CGe11Si2 (R3m, no. 160)
functional: DFT (r2SCAN)
ρ: 4.922 g/cc
average nearest-neighbor distance: 2.338 Å
lattice constant a: 3.896 Å
length of lattice vector c: 66.78 Å
average distance from the C site to its 4 nearest neighbors: 2.237 Å

MnLi2SiTe4 (I-42m, no. 121)
functional: DFT-PBEsol
ρ: 4.374 g/cc
average nearest-neighbor distance: 2.592 Å
lattice constant a: 6.040 Å
length of lattice vector c: 12.64 Å
average distance from the Mn site to its 4 nearest neighbors: 2.697 Å

Co2Si (Fm-3m, no. 225)
functional: DFT (r2SCAN)
ρ: 6.784 g/cc
average nearest-neighbor distance: 2.264 Å
lattice constant a: 5.228 Å
average distance from the Co site to its 10 nearest neighbors: 2.474 Å
lab value: Co2Si (Pnma): density = 7.46 g/cm³ (X-ray)

Ti3Pd13 (P-6m2, no. 187)
functional: DFT-PBEsol
ρ: 10.92 g/cc
average nearest-neighbor distance: 2.709 Å
lattice constant a: 5.489 Å
length of lattice vector c: 8.900 Å
average distance from the Pd site to its 12 nearest neighbors: 2.740 Å

Mg4Ta2Ni3Pd3 (P4/mmm, no. 123)
functional: DFT (r2SCAN)
ρ: 8.901 g/cc
average nearest-neighbor distance: 2.673 Å
lattice constant a: 4.075 Å
length of lattice vector c: 10.72 Å
average distance from the Ni site to its 12 nearest neighbors: 2.769 Å

K2NiF4-type Rb2MnF4
functional: DFT (r2SCAN)
ρ: 4.053 g/cc
average nearest-neighbor distance: 2.303 Å
lattice constant a: 4.228 Å
length of lattice vector c: 13.84 Å
average distance from the Rb site to its 9 nearest neighbors: 2.940 Å
lab value: density = 3.987 g/cm³ (K2NiF4 type, X-ray density), a = 4.23 Å (K2NiF4 type, single crystal, 300 K, X-ray diffraction)

BaIn2O4 (R-3m, no. 166)
functional: HSE06+D3
ρ: 6.027 g/cc
average nearest-neighbor distance: 2.109 Å
lattice constant a: 3.838 Å
length of lattice vector c: 27.92 Å
average first-shell bond length around the In site: 1.961 Å

Au (Fm-3m), +1.2% uniaxial strain along [110]
functional: DFT (r2SCAN)
ρ: 18.64 g/cc
longest center-to-vertex distance in the Au coordination polyhedron: 2.953 Å
lab value: unstrained Au (Fm-3m): density = 19.3 g/cm³ (pure)

PtAg6 (I4/mmm, no. 139)
functional: DFT-PBEsol
ρ: 12.23 g/cc
average nearest-neighbor distance: 2.827 Å
lattice constant a: 2.839 Å
length of lattice vector c: 28.37 Å
average distance from the Pt site to its 12 nearest neighbors: 2.821 Å

PdHgIn4 (Fd-3m, no. 227)
functional: DFT (r2SCAN)
ρ: 8.724 g/cc
average nearest-neighbor distance: 2.797 Å
lattice constant a: 13.26 Å

Hg8SeTe7 (R3m)
functional: DFT (r2SCAN)
ρ: 7.680 g/cc
average nearest-neighbor distance: 2.816 Å
lattice constant a: 4.621 Å
length of lattice vector c: 90.40 Å
average distance from the Hg site to its 4 nearest neighbors: 2.829 Å

LuRbO2 (R-3m, no. 166)
functional: hybrid DFT (HSE06)
ρ: 6.463 g/cc
average nearest-neighbor distance: 2.342 Å
lattice constant a: 3.451 Å
length of lattice vector c: 21.85 Å
average distance from the Rb site to its 2 nearest neighbors: 2.542 Å
lab value: density = 7.6 g/cm³, a = 3.4, c = 19.15 Å (diffraction)

ScRh2CoB (P4/mmm, no. 123)
functional: DFT-PBEsol
ρ: 8.342 g/cc
average nearest-neighbor distance: 2.147 Å
lattice constant a: 4.061 Å
length of lattice vector c: 3.869 Å
average distance from the Co site to its 2 nearest neighbors: 1.935 Å

BiWN3 (R3c, no. 161)
functional: DFT (r2SCAN)
ρ: 10.93 g/cc
average nearest-neighbor distance: 1.981 Å
lattice constant a: 5.657 Å
length of lattice vector c: 14.30 Å
average distance from the Bi site to its 6 nearest neighbors: 2.476 Å

La6AsP4Bi (C2/m, no. 12)
functional: DFT (r2SCAN)
ρ: 5.801 g/cc
average nearest-neighbor distance: 3.015 Å
lattice constant a: 7.586 Å
b lattice parameter: 13.13 Å
length of lattice vector c: 7.577 Å
interaxial angle β in the conventional cell: 109.7 degrees

Tl2CdSiS4 (I-42m, no. 121)
functional: DFT (r2SCAN)
ρ: 5.669 g/cc
average nearest-neighbor distance: 2.475 Å
lattice constant a: 7.818 Å
length of lattice vector c: 6.494 Å
average distance from the Si site to its 4 nearest neighbors: 2.148 Å

Hf2Br5Cl (Amm2, no. 38)
functional: r²SCAN+D3(BJ)
ρ: 5.471 g/cc
average nearest-neighbor distance: 2.621 Å
lattice constant a: 6.132 Å
b lattice parameter: 11.73 Å
length of lattice vector c: 6.684 Å
average distance from the Hf site to its 8 nearest neighbors: 2.751 Å

RaSrSTe (P21/m, no. 11), ordered, space group Pm, 50% unlike pairs
functional: hybrid DFT (HSE06)
ρ: 5.377 g/cc
average nearest-neighbor distance: 3.208 Å

Sc2Mg3Ge (Pm, no. 6)
functional: DFT (r2SCAN)
ρ: 3.105 g/cc
average nearest-neighbor distance: 2.973 Å
lattice constant a: 4.310 Å
b lattice parameter: 4.485 Å
length of lattice vector c: 6.860 Å
interaxial angle β in the conventional cell: 108.2 degrees

Ta7Nb (Pmmm, no. 47)
functional: DFT (r2SCAN)
ρ: 15.60 g/cc
average nearest-neighbor distance: 2.851 Å
lattice constant a: 3.297 Å
b lattice parameter: 4.687 Å
length of lattice vector c: 9.363 Å
average distance from the Nb site to its 8 nearest neighbors: 2.856 Å

Ag2InSbSe4 (Fmmm)
functional: DFT (r2SCAN)
ρ: 6.916 g/cc
average nearest-neighbor distance: 2.807 Å

MgCu5S5Se (P3m1, no. 156)
functional: DFT (r2SCAN)
ρ: 4.350 g/cc
average nearest-neighbor distance: 2.265 Å
lattice constant a: 3.737 Å
length of lattice vector c: 18.35 Å
average distance from the Cu site to its 4 nearest neighbors: 2.274 Å

Ni2CuSn2 (P3m1, no. 156)
functional: DFT (r2SCAN)
ρ: 8.835 g/cc
average nearest-neighbor distance: 2.512 Å
lattice constant a: 4.202 Å
length of lattice vector c: 5.143 Å
average distance from the Cu site to its 11 nearest neighbors: 2.741 Å

Fe2WCSn (P4/mmm, no. 123)
functional: DFT (r2SCAN)
ρ: 10.81 g/cc
average nearest-neighbor distance: 2.170 Å
lattice constant a: 3.979 Å
length of lattice vector c: 4.136 Å
average distance from the W site to its 2 nearest neighbors: 2.068 Å